Formula; Space group; Case; Functional; Remark; Result; expt.
cubic barium tin oxide; Pm3̄m; Pt-on-Sn substitution, site fraction 1/7; DSH; -; "calculated widest gap near the Fermi level 3.937 eV; calculated gap between filled and empty levels 3.937 eV"; undoped BaSnO3 (perovskite, Pm-3m): band gap = 3.1 eV
chalcopyrite cadmium germanium diphosphide; I4̄2d; vanadium-on-Ge substitution, site fraction 1/8; HISS; -; "calculated widest gap near the Fermi level 1.355 eV; calculated gap between filled and empty levels 1.355 eV; net spin moment of the cell 1 μB; largest spin moment on one atom 1.223 μB"; undoped CdGeP2 (I-42d): band gap = 1.8 eV
orthorhombic perovskite O₃ScV; -; -; DFT-HSE06; doubtful; calculated widest gap near the Fermi level 2.439 eV; -
AsGa₄P₃; Cc; neutral H interstitial defect, 32-atom host supercell; DFT-HSE06; -; "calculated widest gap near the Fermi level 1.468 eV; calculated gap between filled and empty levels 0.000 eV"; GaP0.75As0.25 (alloy, F-43m): band gap = 2.12 eV (300 K, indirect, single-crystal epitaxial film, optical measurement)
Ge₄S₂SnTe₃; Cm; -; DFT-HSE06; -; "calculated widest gap near the Fermi level 0.654 eV; calculated gap between filled and empty levels 0.654 eV"; -
CdMgSTe; Pmm2; -; DFT-HSE06; -; "calculated widest gap near the Fermi level 1.913 eV; calculated gap between filled and empty levels 1.913 eV"; -
Al₂AsP; P3m1; neutral vacancy on the P sublattice (site 2 of 4), 64-atom host supercell; r²SCAN+D4; doubtful: the moment doesn't fit the electron count, so bands are partly filled on this k-mesh; "calculated widest gap near the Fermi level 0.330 eV; calculated gap between filled and empty levels 0.000 eV"; -
pyrochlore gadolinium stannate; -; Hf-on-Gd substitution, site fraction 1/8; DFT-HSE06; -; "calculated widest gap near the Fermi level 4.132 eV; calculated gap between filled and empty levels 0.000 eV"; undoped Gd2Sn2O7 (Fd-3m): band gap = 4.9 eV (experimental value quoted from Pei et al.)
zinc blende indium(III) nitride; -; P-on-In substitution, site fraction 1/16; HSE12; -; "calculated widest gap near the Fermi level 0.561 eV; calculated gap between filled and empty levels 0.000 eV"; undoped InN (zincblende, F-43m): band gap = 0.61 eV (direct)
S₃SeSnZr; P3m1; Sb-on-Sn substitution (site 1 of 2), site fraction 1/6; mTASK; -; "calculated widest gap near the Fermi level 0.442 eV; calculated gap between filled and empty levels 0.000 eV"; -
Al₆AsSb₅; Cm; -; OFR2; -; "calculated widest gap near the Fermi level 1.031 eV; calculated gap between filled and empty levels 1.031 eV"; -
BaMg2MnSe4; Cmcm; neutral Se vacancy (next to 3 Mg and 1 Mn), 32-atom cell; HSE03; -; "calculated widest gap near the Fermi level 1.576 eV; calculated gap between filled and empty levels 1.576 eV; net spin moment of the cell 0.000 μB; largest spin moment on one atom 4.597 μB"; -
H₆LaNaOs; F4̄3m; -; DFT-HSE06; -; "calculated widest gap near the Fermi level 3.731 eV; calculated gap between filled and empty levels 3.731 eV"; -
anti-K2NiF4-type Br₂K₄O; -; neutral H interstitial defect, 35-atom host supercell; DFT-PBEsol; -; "calculated widest gap near the Fermi level 0.998 eV; calculated gap between filled and empty levels 0.000 eV"; -
Cl₂Rb; I4/mmm; neutral Ar interstitial defect, 30-atom host supercell; DD-RSH-CAM; -; "calculated widest gap near the Fermi level 5.192 eV; calculated gap between filled and empty levels 5.192 eV"; -
Al₂GaInN₄; Amm2; neutral In on the Ga site, 32-atom host supercell; DFT-HSE06; -; "calculated widest gap near the Fermi level 2.842 eV; calculated gap between filled and empty levels 2.842 eV"; -